Simulation summary

compound	space group	case	theory	volume [Å³ per atom]	experiment
rhombohedral perovskite KNbO₃	-	biaxial ε∥ = -2%, (101̄0) plane	PET-OMat-S (machine-learned potential)	13.5	unstrained KNbO3 (P4mm): volume = 12.98 Å³/atom (diffraction)
rock-salt YSe	-	1.5 GPa	DFT-r2SCAN	23.5	YSe (Fm-3m) at ambient pressure: volume = 23.19 Å³/atom (diffraction)
MnFeSn	Pnma	biaxial ε∥ = -2.4%, (001) plane	DFT-PBEsol	14.1	-
C4H12I4N2	P-1	at 4 GPa	DFT-r2SCAN	12.3	C4H12I4N2 (P-1) at ambient pressure: volume = 14.74 Å³/atom (295 K, diffraction)